Simulation summary

At the r2SCAN+rVV10 level, CsY3O5 [No. 62] shows a magnetic moment per atom of 0.00 μ_B/atom. According to r²SCAN, ordered Hf0.5Ti0.5N [No. 12] has a Wulff-shape surface energy Σγ_hkl A_hkl/ΣA_hkl of 1.608 J/m2, a largest {hkl} Wulff area fraction of 64 %, a flatness of the minimum-surface-energy crystal shape of 1.03, an elongation ratio of the Wulff shape of 1.02, a particle sphericity from the Wulff construction of 0.82 and a formation energy of a 5 nm nanoparticle of -1.740 eV atom⁻¹. At the r²SCAN level, ordered Mg0.2Cd0.8O [No. 166] shows a magnetic moment per atom of 0.00 μ_B/atom. At the r²SCAN level, the (001) surface of La2Re2Si2C [C2/m] shows an electron work function of 2.64 eV. According to HSE06 with spin-orbit coupling, BiIn2GaS6 [No. 11] has a HSE06 Rashba fraction of the CBM spin texture of 0.00 %, a valley splitting energy at the top of the valence band with the HSE06 hybrid functional of 0.000 meV and a HSE06+SOC band gap indirectness (E_dir − E_g) of 0.07 eV. At the r²SCAN level, SrNiAl4 [No. 51] shows a spin polarization of the current (negative for minority spin) of 0.00 %, a smallest principal plasma frequency of 2.96 eV, a maximum plasma frequency over all directions of 3.54 eV, a ρλ figure of merit of 27.4 10⁻¹⁶ Ω m², a best-axis ρλ product of 24.7 10⁻¹⁶ Ω m² and a ρλ along the worst axis of 31.0 10⁻¹⁶ Ω m². According to r2SCAN+rVV10, SrBe2N2 [No. 140] has an atomic volume of 11.8 Å3/atom. Measurements on it find a volume of 11.93 Å³/atom (diffraction). At the r²SCAN level, barium iron arsenide [No. 139] shows a modulus of elasticity in shear of 36 GPa and a Young's modulus of elasticity of 90 GPa. According to r2SCAN0, Mg7MnSc16O32 [No. 215] has a calculated band gap E_g of 6.05 eV. At the r²SCAN level, Hf4NbC5 [R-3m] shows a modulus of elasticity in shear of 204 GPa and a Young's modulus of elasticity of 484 GPa. According to r²SCAN, a (001)-oriented Zr6P2O surface [No. 12] has a specific surface energy of 1.95 J/m2. At the r²SCAN level, ScNb2O6 [No. 136] shows a K_0 of 213 GPa. According to r²SCAN, Dy2Ru2Be [Immm] has a ΔE_f of -0.41 eV atom⁻¹. At the r²SCAN level, Pt3Sn2 [No. 194] shows a ΔE_f of -0.41 eV atom⁻¹. At the HSE06 level, Hf3TiO8 [I-42m] (remark: without LO-TO splitting) shows a highest phonon wavenumber at q = 0 (without LO–TO splitting) of 768 cm-1. According to RPBE, the (110) surface of NdZn [Pm-3m] (remark: on (110), next to Nd and Zn) has a RPBE energy of N2 fragments coadsorbed on neighboring sites of -1.86 eV. At the r²SCAN level, a (103)-oriented Zr6ON2 surface [No. 58] shows a specific surface energy of 2.02 J/m2. According to HSE06+D3, the neutral point defect V_S in chalcopyrite silver indium disulfide (sulfur chemical potential at its upper limit) has an E_f of 2.19 eV. At the the study of doping limits (r2SCAN+rVV10, against HSE06's band edges) level, Ag2ZnSnTe3S [No. 8] shows an n-type Fermi-level limit below E_C of 0.05 eV. According to r²SCAN, Ni2CoSe4 [C2/m] has a ΔE_f of -0.31 eV atom⁻¹. According to the study of doping limits (r2SCAN, against HSE06's band edges), InAlO3 [No. 194] has an n-type Fermi-level limit below E_C of -0.65 eV, an E_F − E_V at the p-type doping limit of 0.76 eV and a lower of the n-type and p-type doping limits of -0.65 eV. At the r²SCAN level, GaTi4N3 [No. 194] (element: H) shows an average binding energy of interstitial H of -0.19 eV, a volume expansion upon H insertion of 4.6 % and a hydrogen uptake in atoms per formula unit of 2. At the PBEsol level, Ir2AsO6 [C2/m] shows a mass density of 9.55 g/cm3, a signed distance to the hull of all other phases (positive above) of 210 meV per atom and an electronic DOS g(E_F) of 0.30 per eV per atom. At the r²SCAN level, BaCa2O3 [No. 164] shows a r2SCAN high-frequency relative permittivity of 3.77.